When cubic Al2Co in Fm-3m, #225 (cell parameters taken from PtAl2) is calculated with LDA (remark: without LO-TO splitting), the highest Γ-point phonon frequency is 255 cm⁻¹.
We ran EV93 on hexagonal lithium zinc antimonide and found that its calculated minimum direct band gap is 0.704 eV.
When orthorhombic Cr4N in Cmmm, #65 (at 5 gigapascals) is calculated with AM05, the atomic volume is 10 Å^3/atom.
When SrGaAlS4 in P4/nbm is calculated with HLE16, the electron effective mass is 0.45 m_e.
We ran PBEsol on cubic SnInY6C2 in Fm-3m, #225 and found that its K0 is 87 GPa.
We ran vdW-DF3-opt2 on rhombohedral Al7As5Sb2 in R3m, #160 and found that its directionally averaged hole effective mass (harmonic mean) is 0.280 m_e.
We ran r2SCAN+D3(BJ) on monoclinic Pt3TeS2Se3 in Cm, #8 (-2% strain applied along the [010] axis) (remark: without LO-TO splitting) and found that its highest Γ-point phonon frequency is 324 cm⁻¹.
We ran HSE06 on monoclinic Na2CsSbSeS3 in Cm, #8 and found that its calculated minimum direct band gap is 3.239 eV.
When monoclinic PbSnC3Si3 in Pm, #6 is calculated with optB88-vdW, the atomic volume is 16 Å^3/atom.
When hexagonal Zr4N2TeSe in P-6m2, #187 is calculated with r2SCAN, the ΔHf is -1.5 eV/atom.
We ran HISS on trigonal Pd2Cu2Co in P3m1, #156 (at 16 gigapascals) and found that its atomic volume is 13 Å^3/atom.
We ran r2SCAN on tetragonal dinickel boride in I4/mcm, #140 (biaxially strained by -2% in the (001) plane) and found that its average DOS within approximately ±0.2 eV of the Fermi level is 0.530 states/eV per atom, its elastic strain energy is 11.22 meV/atom and its average in-plane normal stress (+ tensile, − compressive) is -10.97 GPa.
When rhombohedral Cd4BeS4Se in R3m, #160 is calculated with r2SCAN, the ΔHf is -0.8 eV/atom.
When orthorhombic Al2GaYN4 in Pmm2, #25 is calculated with optB88-vdW, the ΔHf is -1.5 eV/atom.
We ran r2SCAN+D3(BJ) on monoclinic V4Se4BrCl3 in Cm, #8 and found that its Voigt–Reuss–Hill shear modulus is 20.56 GPa, its Young's modulus E in the Hill approximation is 50.81 GPa, its highest zone-center phonon frequency of the computed cell is 341.7 cm⁻¹, its largest single-site spin moment (m_max) is 1.974 μB and its Poisson's ratio (Hill) is 0.235.
We ran SCAN on rhombohedral AlTi2C in R3m, #160 and found that its ΔHf is -0.8 eV/atom.
When orthorhombic Ga4Au3Ag3Ca2 in Imm2, #44 is calculated with PBEsol, the atomic volume is 19 Å^3/atom.
When hexagonal Zr3SrBa2O9 in P6_3/mmc, #194 is calculated with r2SCAN, the atomic volume is 15 Å^3/atom.
When monoclinic Y6P3TeSe2 in C2/m, #12 is calculated with PBEsol, the min. optical phonon freq. at Γ (imag. as negative) is 90.63 cm⁻¹.
When trigonal TaHf2Se3Te3 in P3m1, #156 is calculated with r2SCAN+D3(BJ), the atomic volume is 27 Å^3/atom.
We ran N12 on ruthenium and found that its atomic volume is 13 Å^3/atom. When it is measured, the volume is 13.55 Å³/atom (diffraction).
When β-beryllium oxide is calculated with r2SCAN, the atomic volume is 7 Å^3/atom. As measured, it has a volume of 6.97 Å³/atom (diffraction).
We ran GW (G₀W₀@r2SCAN) on Ag4Zn2Si2Se3S5 in P1 (+4.5% uniaxial strain along [100], other dimensions held) and found that its calculated energy gap is 2.3 eV.
We ran PET-OMat-S+D3(BJ) (machine-learned potential) on triclinic PtSe2Cl6 in P-1, #2 and found that its K0 is 11 GPa.
We ran r2SCAN+D3(BJ) on tetragonal strontium orthosilicate in I4/mmm, #139 (remark: without LO-TO splitting) and found that its highest Γ-point phonon frequency is 632 cm⁻¹.
We ran sX-LDA on hexagonal CuNiBa2As2 in P-6m2, #187 and found that its calculated energy gap is 0.0 eV.
We ran PBEsol on In3PS3 in Cm (on the lattice of In3AsS3) (remark: without LO-TO splitting) and found that its highest Γ-point phonon frequency is 339 cm⁻¹.
When orthorhombic bismuth oxysulfide in Pnnm, #58 (at 12 gigapascals) is calculated with B1WC, the calculated energy gap is 1.5 eV.
When rhombohedral AuRuF6 in R-3, #148 is calculated with SOGGA (remark: not the ground state), the ΔHf is -1.3 eV/atom.
We ran LDA on cubic CdInF3 in Pm-3m, #221 (remark: without LO-TO splitting) and found that its highest Γ-point phonon frequency is 460 cm⁻¹.
We ran r2SCAN on Al3GaP2As2 in Amm2 (+1.6% uniaxial strain along [100]) and found that its longest center-to-vertex distance in the P coordination polyhedron is 2.405 Å and its average lateral strain is -0.383 %.
We ran r2SCAN+D3(BJ) on trigonal Al3Ga5TeSe7 in P3m1, #156 (biaxially strained by -0.75% in the (0001) plane) and found that its calculated energy gap is 0.7 eV.